Calculated properties

Co-Pb compound Co7Pb (I4/mmm, No. 139) | optB86b-vdW (remark: doubtful: it includes the strain energy of another functional's geometry) | ΔH_f 0.24 eV per atom
Ca-Ti-Ir-Ga compound CaTiIrGa (F-43m, No. 216) | DFT (LDA) (remark: doubtful: it includes the strain energy of another functional's geometry) | ΔH_f -0.46 eV per atom
SO2 (Aea2) | PET-MAD-S 1.6+D3(BJ) (machine-learned potential) | V/N 17.6 Å³/atom [measured: volume = 18.45 Å³/atom (143 K, diffraction)]
BaMoBiO6 (P312) | LAK | calculated band gap 0.00 eV
C7H5Br2NO2 (P-1), -3% uniaxial strain along [001] | DD-r2SCANH | calculated band gap 5.02 eV
V-Co compound VCo3 (I4/mmm, No. 139) | DFT (LDA) (remark: doubtful: it includes the strain energy of another functional's geometry) | ΔH_f -0.14 eV per atom
CaYSe2 (R-3m), +4.5% biaxial strain in the (0001) plane | WC | reflectance at 589 nm 10.27 % | index of refraction at 589 nm 1.747 | extinction coefficient κ (λ = 589 nm) 0.491 | index of refraction at 193 nm 1.848 | extinction coefficient κ (λ = 193 nm) 2.099
iron cobalt lead germanide (Fe8Co4PbGe3) (P-43m, No. 215) | AM05 | N(E) within ~0.4 eV of E_F 0.812 states/eV per atom | degree of spin polarisation around E_F -23.33 % | largest atomic spin magnetic moment 2.711 Bohr magnetons
calcium hafnium selenide (CaHfSe3) (Amm2, No. 38) | DFT-PBEsol | reflectance at 589 nm 38.69 % | index of refraction at 589 nm 3.745 | extinction coefficient κ (λ = 589 nm) 1.386 | index of refraction at 193 nm 1.759 | extinction coefficient κ (λ = 193 nm) 1.893
SiSn (P3m1, No. 156) | DFT (LDA) | V/N 25.9 Å³/atom
Ta3Ti2W3 (Immm), +1.6% uniaxial strain along [001] | BLYP | N(E) within ~0.2 eV of E_F 1.058 states/eV per atom
pyrochlore-type In2Si2O7, under an applied pressure of 15 GPa | SCAN+rVV10 | reciprocal of the direction-averaged inverse hole effective mass 1.538 m0